{"compound": "kesterite Ag2ZnSnS4", "system": "(213) surface", "method": "r2SCAN+rVV10", "remark": "may be polar", "surface energy [J/m²]": 0.67}
{"compound": "MnP-type IrSi", "space_group": "Pnma", "system": "(001) surface", "experimental value": "IrSi (Pnma): work function 5.08 eV (photoemission in UHV)", "method": "DFT (LDA)", "work function [eV]": 4.97}
{"compound": "Hg2CdSe3", "space_group": "Cc", "system": "B at an interstitial site", "method": "r2SCAN+rVV10", "remark": "with one Hg atom pushed out of its site", "binding energy of one added B atom [eV]": -1.96, "volume that one added B atom takes up [Å³]": -4.6}
{"compound": "ScRh3Ga2", "space_group": "Cmmm", "system": "(010) surface", "method": "RPBE", "adsorption energy of whole O2 in RPBE [eV]": -0.81}
{"compound": "CaNiSi2", "space_group": "Cmcm", "method": "DFT-r2SCAN", "shear modulus [GPa]": 59, "Young's modulus [GPa]": 149}
{"compound": "tetragonal FeS", "method": "r2SCAN+rVV10", "shear modulus [GPa]": 22, "Young's modulus [GPa]": 54}
{"compound": "FeHg7As8P8", "space_group": "P1", "method": "DFT-HSE06", "calculated band gap [eV]": 0.00}
{"compound": "Ca3Ga2O6", "space_group": "I4/mmm", "method": "DFT-PBEsol", "net magnetic moment [μB per atom]": 0.00}
{"compound": "Ba16YAg8Sc7O32", "space_group": "I4/mmm", "system": "(111) surface", "method": "DFT-r2SCAN", "remark": "perhaps lowered by a distortion", "surface energy [J/m²]": 0.95}
{"compound": "Bi16Ge16IrTe47", "space_group": "Cm", "method": "r2SCAN+rVV10", "bulk modulus [GPa]": 26}
{"compound": "Sc6SbSe4", "space_group": "Cmcm", "method": "r2SCAN+rVV10", "net magnetic moment [μB per atom]": 0.04}
{"compound": "BaRh4As12", "space_group": "Im-3", "system": "(110) surface", "method": "r2SCAN+rVV10", "surface energy [J/m²]": 1.07}
{"compound": "Mg31Ru32SnP32", "space_group": "Cm", "method": "DFT-r2SCAN", "formation energy [eV per atom]": -0.68}
{"compound": "ScTi2O5", "space_group": "Cmcm", "method": "DFT-r2SCAN", "largest atomic moment [μB]": 0.31, "magnetisation [T]": 0.00, "lead of parallel spins over the best other order [meV per magnetic atom]": -4}
{"compound": "CuAlTeS", "space_group": "Cc", "method": "DD-r2SCANH with spin-orbit coupling", "calculated band gap [eV]": 2.63}
{"compound": "NdU2Ni9", "space_group": "R-3m", "method": "DFT-r2SCAN", "bulk modulus [GPa]": 156}